Computed values

Task: estimate the PBE+D3(BJ) result for a nanosheet of BiSbTe3 (Cm, monoclinic) (1L).
Answer: CBM depth below vacuum 4.2 eV

Task: estimate the HSE06+D3(BJ) result for a slab model of the (100) surface of Ga2O3 (approximately 12 Å thick, with In on the outermost Ga sites).
Answer: CBM depth below vacuum 4.0 eV

Task: estimate the revTPSS result for a sheet of In6Te2SSe3 (remark: doubtful).
Answer: CBM depth below vacuum 4.2 eV

Q: What does DFT (PBEsol) give for the (1 0 0) facet of MgNiF4 (Cmmm, orthorhombic) (13.2 Å thick)?
A: The CBM depth below vacuum is 6.8 eV.

In experiments on GeS (Pnma), the electron affinity is 4.11 eV (photoemission ionisation energy minus band gap).
Q: What does rev-vdW-DF2 give for a sheet of orthorhombic GeS (Pnma) (3 layers)?
A: The CBM depth below vacuum is 3.8 eV.

Task: estimate the hybrid DFT (HSE06) result for a nanosheet of H2MnO2.
Answer: CBM depth below vacuum 1.4 eV

Q: What does DFT (PBEsol) give for the (100) surface of SiGe (Iba2) (10.2 Å film, hydrogen-capped)?
A: The CBM depth below vacuum is 4.0 eV.

Q: What does hybrid DFT (HSE06) give for the (100) surface of In2AlSb2As (Imm2) (8.8 Å film)?
A: The CBM depth below vacuum is 3.7 eV.

Task: estimate the HSE06@PBE result for a nanosheet of BiSbS3 (Pnma, orthorhombic) (1L).
Answer: CBM depth below vacuum 4.1 eV

In experiments on MoS2 (P63/mmc), the electron affinity is 4 eV.
Q: What does HSE06@PBE give for a sheet of 3R-MoS2 (R3m) (1 layer) (remark: doubtful: the step to a band edge, which was taken from another method's bands, may not hold here)?
A: The CBM depth below vacuum is 3.7 eV.

Q: What does DFT (r2SCAN) give for the (10-10) facet of CaMgS2 (R-3m, rhombohedral) (6.7 Å thick)?
A: The CBM depth below vacuum is 3.0 eV.

Task: estimate the optB88-vdW result for a slab model of the (001) surface of BaCl2 (approximately 9 Å thick, with I on the outermost Cl sites).
Answer: CBM depth below vacuum 2.4 eV

Q: What does DFT (PBE) give for a nanosheet of SnGePBr?
A: The CBM depth below vacuum is 4.3 eV.

When Al2O3 (amorphous) is measured, the electron affinity is 3 eV.
Task: estimate the HSE06@PBE result for the (1 0 0) facet of θ-Al2O3 (22.7 Å thick).
Answer: CBM depth below vacuum 1.8 eV

Task: estimate the RPBE result for the (11-20) surface of TiSiC2 (P63mc) (4.8 Å film).
Answer: CBM depth below vacuum 3.7 eV

Task: estimate the PW91 result for a nanosheet of NiSnBr6 (R3, rhombohedral) (1L).
Answer: CBM depth below vacuum 5.2 eV